Calculated properties

GW (G0W0 from HSE06) gives the hafnium zirconium titanium oxide Hf2ZrTiO8 (C2/m) (+0.5% (001) biaxial strain) a theoretical direct gap Eg,dir of 4.670 eV.
HSE06 gives AgAl4 intermetallic (R-3m) (-3.6% strain along [1-100], no Poisson relaxation) a near-Fermi-level density of states (DOS, window half-width ≈ 0.2 eV) of 0.253 states/eV per atom, an E_strained − E_unstrained of 11.70 meV atom⁻¹ and a uniaxial normal stress (compression negative) of -6.482 GPa.
r2SCAN predicts that silver(I) perrhenate (AgReO4) (I41cd) (remark: doubtful: two programs disagree under PBEsol) has a harmonic mean of the directional hole effective masses of 5.367 m₀.
r2SCAN gives Ir5Ni intermetallic (Amm2) (at 2 gigapascals) a V/N of 13.7 Å^3/atom.
r2SCAN+rVV10 predicts that SrGe2I6 (C2/m) (-1% (001) biaxial strain) has an E_strained − E_unstrained of 0.689 meV atom⁻¹ and an average in-plane stress (tensile positive) of -0.257 GPa.
HSE06+BSE predicts that Na2ZnBr4 (Cmmm) has an exciton binding energy (lowest direct state) of 0.916 eV, an energy of the first bright exciton of 3.802 eV and an index of refraction n at a wavelength of 589 nm accounting for electron-hole attraction of 1.984.
HSE06 gives L21 Co2MnGe (-1.6% (001) biaxial strain) a theoretical energy band gap of 0.00 eV. Experiment gives unstrained Co2MnGe (L21 Heusler, Fm-3m) a band gap of 0 eV (metallic, no gap).
MN12-SX predicts that C6H3F3 (C2/c) (at 2 gigapascals) has a theoretical energy band gap of 5.45 eV.
HSE06 gives SbAl4BAs6 (P3m1) a near-Fermi-level density of states (DOS, window half-width ≈ 0.4 eV) of 0.211 states/eV per atom.
r2SCAN+rVV10 gives the vanadium molybdenum carbide V3MoC4 (P4/mmm) a near-Fermi-level density of states (DOS, window half-width ≈ 0.2 eV) of 0.532 states/eV per atom.
B3PW91 gives hexagonal La2O2S (P-3m1) a theoretical energy band gap of 4.50 eV.
PBEsol gives Al2TeS (P4/mmm) a lowest q = 0 optical phonon frequency ν_opt (minus sign if imaginary) of -184.2 cm^-1.
r2SCAN predicts that Ag2Cu4Pt intermetallic (Imm2) (under uniaxial strain of +3.6% in the [100] direction) has a V/N of 13.8 Å^3/atom.
MACE-MPA-0 (machine-learned potential) gives FePt3 (R-3m) a Hill shear modulus of 75.56 GPa, an E_Hill of 205.7 GPa, an elastic stiffness c11 of 374.1 GPa, an elastic stiffness c12 of 199.2 GPa, an elastic stiffness c13 of 168.8 GPa and an elastic stiffness c33 of 397.3 GPa.
HSEsol gives the mercury cadmium telluride Hg2CdTe3 (I4/mmm) a V/N of 26.9 Å^3/atom.
r2SCAN gives LiMgIr4Sn4 intermetallic (Pmm2) (+1.5% (001) biaxial strain) (remark: doubtful) an E_strained − E_unstrained of 4.427 meV atom⁻¹.